W3MoS8 in P-6m2 was studied in r2SCAN+rVV10, where its computed band gap equals 0.95 eV. When Mo0.25W0.75S2 (alloy, P63/mmc) is measured, the band gap is 2.27 eV (1 layer, 300 K, scanning tunnelling spectroscopy).

The (001) surface plane of tetragonal Ba2Ti5O9 in P4/mmm was studied in r²SCAN, where its surface energy equals 1.18 J/m2.

Within r²SCAN, cubic V3Zn in Pm-3n is found to have a magnetization M of 0.00 μB per atom.

cubic MnCo7 in Im-3m (double counting: fixed, bands: pbesol, kelvin: 600) was studied in PBEsol+DMFT at 600 K with a fixed double counting, where its proportion of states on the magnetic ions at the poorer edge of the DMFT band gap, defined as 0 if the gap is absent or set by a broad band equals 0.00 %.

monoclinic FeSiB in C2/m (double counting: fixed, bands: pbesol, kelvin: 300) was studied in PBEsol+DMFT at 300 K with a fixed double counting, paramagnetic, where its Eg (DMFT, paramagnetic) equals 0.0 eV, its m*/m_band (DMFT) equals 2.33, its Sommerfeld constant per formula unit calculated within DMFT equals 15.6 mJ/(mol K²), its largest persistent on-site moment along one axis in the paramagnetic DMFT solution equals 0.40 μ_B and its largest equal-time local moment along one axis in DMFT equals 1.70 μ_B.

monoclinic Ag2HgSiTeS3 in Cm was studied in AMSET (on r2SCAN's bands), where its μe in the photovoltaic cell equals 96.1 cm² V⁻¹ s⁻¹ and its hole mobility μp in the solar cell equals 12.5 cm² V⁻¹ s⁻¹.

Within r²SCAN, the (102) surface plane of tetragonal Mn3Co4Al in I4/mmm is found to have an electron work function of 4.01 eV.

rhombohedral CdGaSbS in R3m was studied in r²SCAN, where its magnetization M equals 0.00 μB per atom.

Within r2SCAN+rVV10, the (01-18) surface plane of rhombohedral RaSrNBr in R-3m is found to have a surface energy of 0.44 J/m2.

Within r²SCAN, orthorhombic Bi2SiO5 in Cmc2_1 is found to have an ε∞ (r2SCAN) of 4.55.

rhombohedral Zn4Se3S in R3m was studied in HSE, where its V/N equals 22.3 Å^3/atom.

Within r²SCAN, K2BaSb2O7 in I4/mmm is found to have a ρ_calc of 5.38 g/cm3, an energy relative to competing phases of 44 meV per atom and a cohesive energy Ec of 4.37 eV/atom.

6H-SrMnO3 in P6_3/mmc was studied in r²SCAN, where its V/N equals 11.3 Å^3/atom.

wurtz-stannite AgCd2GaS4 was studied in r2SCAN+rVV10, where its compression modulus equals 66 GPa.

rhombohedral Li5Zr3Se8 in R-3m was studied in r2SCAN+rVV10, where its modulus of rigidity equals 32.5 GPa and its Young's modulus E equals 80 GPa.

NiVO4 in Cmcm was studied in r2SCAN+U, where its ΔHf equals -1.69 eV/atom.

Within r²SCAN, the (112) surface plane of tetragonal Ru2Ge3 is found to have a surface energy of 1.77 J/m2.

Within the RPA on formation and cohesion (on r2SCAN's orbitals), L12 TaCo3 in Pm-3m (remark: from ferromagnetic hcp Co) is found to have a formation energy E_f at the RPA level of -0.113 eV/atom.

Within derived from the RPA on a second structure type (on r2SCAN's orbitals), LaPtSb in F-43m is found to have an unsigned energy difference vs. the ZrBeSi-type structure (RPA) of 35 meV per atom.

Within r²SCAN, the (10-12) surface plane of Zr2TlC MAX phase is found to have a surface energy of 1.87 J/m2.

Within r²SCAN, tetragonal Sr3Cu2Sc2O5S2 in I4/mmm is found to have a magnetization M of 0.00 μB per atom.

Within r²SCAN, hexagonal AgAlO2 in P6_3/mmc is found to have a ρ_calc of 6.30 g/cm3, an energy relative to competing phases of -59 meV per atom and a cohesive energy Ec of 5.21 eV/atom.

Within r²SCAN, tetragonal Ta4N5 in I4/m is found to have a critical shear strain γc at peak stress of 30 % and a peak shear stress of the perfect crystal on (001) along the a axis of 27.9 GPa.

Within AFQMC on cohesion (with the RPA's size correction), tetragonal SrB2C2 in I4/mcm is found to have an auxiliary-field QMC cohesive energy E_coh of 6.09 eV/atom and a fraction of the cohesive energy due to electron correlation of 28 %.

CaCuF4 in I4/mcm was studied in r2SCAN+U, where its ΔHf equals -3.09 eV/atom.

Within r2SCAN+DMFT at 600 K with a fixed double counting, hexagonal Ti10Ga3Sb3 in P-62m is found to have a proportion of states on the magnetic ions at the poorer edge of the DMFT band gap, defined as 0 if the gap is absent or set by a broad band of 0.00 %.

Fe2GaSi in P4/mmm was studied in r²SCAN, where its V/N equals 10.9 Å^3/atom.

Within r2SCAN+rVV10, rhombohedral BiAlO3 in R3c is found to have a compression modulus of 144 GPa.

rhombohedral Co8H in R-3m was studied in r²SCAN, where its maximum on-site magnetic moment equals 1.97 μ_B, its magnetisation μ0M equals 0.00 T, its abs(P(EF)) equals 0.00 % and its E(lowest non-FM order) − E(FM) equals -12 meV per magnetic atom.

The (10-17) surface plane of rhombohedral Th2C in R-3m was studied in r²SCAN, where its surface energy equals 0.98 J/m2.

Within r2SCANh, orthorhombic PbGaO(BO3) in Pnma is found to have a computed band gap of 4.39 eV.

Within r²SCAN, orthorhombic CaMgF4 in Cmc2_1 is found to have a compression modulus of 77 GPa.